ZrSnS2Se2 (space group P3m1), +1.2% isotropic strain within the (0001) plane by r2SCAN+D3(BJ) => out-of-plane strain ε_⊥ for the (0001) orientation -0.733 %
W2Se (space group C2/m) by r²SCAN => DOS near E_F (about ±0.4 eV) 0.550 states/eV per atom
Co10NiPtAl4 (space group Imm2), -1.5% uniaxial strain along [100] by EAM (force field) => energy relative to the unstrained structure 0.895 meV atom⁻¹, uniaxial stress σ (positive in tension) -1.557 GPa
epsilon-Ti2N, +1.2% isotropic strain within the (110) plane by r²SCAN => cell length a 4.958 Å, c-axis length 3.064 Å, calculated density 4.840 g/cc, average nearest-neighbor distance 2.080 Å, shortest Ti–X distance (X in the first shell) 2.066 Å, maximum first-shell Ti–neighbour separation r_max 2.101 Å [expt.: unstrained Ti2N (P42/mnm): density 4.913 g/cm³ (X-ray density); unstrained Ti2N (β, TiO2 type, P42/mnm): a = 4.946, c = 3.03 Å]
Hf3Zr3PdSb2 (space group P-62m), +3% isotropic strain within the (0001) plane by WC => theoretical E_gap 0.00 eV
Cr2PdSe6 (space group P-31m), under an applied pressure of 2 GPa by PBEsol => magnetic moment 0.51 μB/atom
Sc2PtCu2 (space group I4/mmm), -0.8% uniaxial deformation along [110] by r²SCAN => average transverse strain 0.215 %
Ni2Cu2Al3 (space group I4mm), +1.2% biaxial strain in the (001) plane by PET-MAD-S 1.6 (machine-learned potential) => V/N 12.1 Å^3/atom
Mg3ZnSTeSe2 (space group Amm2), in the unit cell of Cd3ZnSTeSe2 by vdW-DF2 => Debye temperature from elastic wave velocities 217.5 K
Cs2PbBr4 (space group C2/m) by r²SCAN => V/N 40.4 Å^3/atom
CSi5 (space group R32), biaxially strained by +1% in the (0001) plane, cell otherwise fixed by PBEsol => energy relative to the unstrained structure 2.849 meV atom⁻¹, mean in-plane stress (negative in compression) 2.828 GPa
WTa5Al2 (space group P-4m2) by MS2 (remark: doubtful: the average over energy may be far from the value at the Fermi level itself, and can even change the other way) => DOS near E_F (about ±0.2 eV) 1.304 states/eV per atom
CoNiAl2 (space group I4/mmm) by revTPSS => V/N 11.5 Å^3/atom
WSe2 (space group P-6m2), -3% isotropic strain within the (0001) plane by HSE06+D3 => theoretical E_g^dir 2.460 eV, m_h* (harmonic average over directions) 0.589 m_e, energy relative to the unstrained structure 30.93 meV atom⁻¹, mean in-plane stress (negative in compression) -8.280 GPa [expt.: WSe2 (single layer, P63/mmc): hole mass 0.54 m_e (monolayer, film, ARPES); unstrained WSe2 (2H, P63/mmc): smallest direct gap 1.71 eV (77 K, A exciton transition energy, exciton binding not added)]
Pd2BiTe (space group P-6m2), -2.4% uniaxial strain along [1-100] by HISS => DOS near E_F (about ±0.2 eV) 0.359 states/eV per atom, ⟨v_F⟩ 6.951 10⁵ m/s, energy relative to the unstrained structure 1.902 meV atom⁻¹, uniaxial stress σ (positive in tension) -1.293 GPa
Ca2Au5Al2 (space group P4/mmm), -1% isotropic strain within the (100) plane by BLYP (remark: doubtful) => DOS near E_F (about ±0.2 eV) 0.463 states/eV per atom
Nb3C2N (space group Immm) by PET-OMAD-S (machine-learned potential) => bulk modulus K 285 GPa
C28H22O2S4 (space group P21/c), at 0.5 GPa by rVV10 (remark: doubtful: two programs disagree under rVV10) => CBM effective mass 2.57 m_e
Hf2Ge (space group I4/mcm) by LDA => V/N 18.3 Å^3/atom
Sn2WSe4Te2 (space group P3m1) by TM => DOS near E_F (about ±0.2 eV) 0.244 states/eV per atom
Sr3RuFe2O9 (space group P-3m1), biaxially strained by +1% in the (11-20) plane, cell otherwise fixed by PBEsol => DOS near E_F (about ±0.4 eV) 0.391 states/eV per atom, electron spin polarization in an energy window around E_F 24.55 %, largest on-site spin moment 2.827 μB, energy relative to the unstrained structure 2.497 meV atom⁻¹, mean in-plane stress (negative in compression) 3.758 GPa
MnNi15 (space group Pm-3m) by MEAM (force field) (remark: without LO-TO splitting) => highest phonon wavenumber at q = 0 (without LO–TO splitting) 317 cm⁻¹
In6NP4As (space group P3m1) by SevenNet-l3i5 (machine-learned potential) => bulk modulus K 62 GPa
ZnAl4As4Se (space group R3m) by MACE-MPA-0 (machine-learned potential) => elastic modulus C44 29.88 GPa, polycrystalline Poisson's ratio ν (Hill average) 0.309, isotropic aggregate V_P 5.610 km/s, aggregate shear-wave velocity V_S 2.948 km/s, Debye temperature from elastic wave velocities 343.2 K
HgZnSe2 (space group Pmc21) by revPBE0 => theoretical E_g^dir 1.645 eV
Cu2HgSiS2Se2 (space group Fmm2) by PBEsol => bulk modulus K 75 GPa
CCl2F2 (space group Fdd2) by r2SCAN+D3(BJ) => V/N 18.8 Å^3/atom
CS2 (space group P42/mnm), at 6 GPa by r2SCAN+rVV10 (remark: doubtful) => m_h* (harmonic average over directions) 0.572 m_e
Cu2AgIn4 (space group R-3m) by LDA => enthalpy of formation 0.04 eV atom⁻¹
Ni2CuAl4 (space group R-3m) by SCAN => DOS near E_F (about ±0.2 eV) 0.331 states/eV per atom
Hf2Al2C3 (space group C2/m) by MACE-MPA-0 (machine-learned potential) => lowest zone-centre optic mode frequency (negative when imaginary) 90.35 cm⁻¹
TiSiC2 (space group P63mc), ε = +1.5% along [11-20], all other strain components zero by r²SCAN (remark: doubtful) => m_h* (harmonic average over directions) 1.512 m_e